DFT results

We ran r²SCAN+SOC on CsCl-type AlFe and found that its DOS near EF (about ±0.2 eV) is 1.058 states/eV per atom, its maximum atom-resolved spin moment is 0.885 Bohr magnetons and its magnitude of the largest atomic orbital magnetic moment is 0.046 Bohr magnetons. Experiment gives it an ordered moment of 0 μB (for Fe).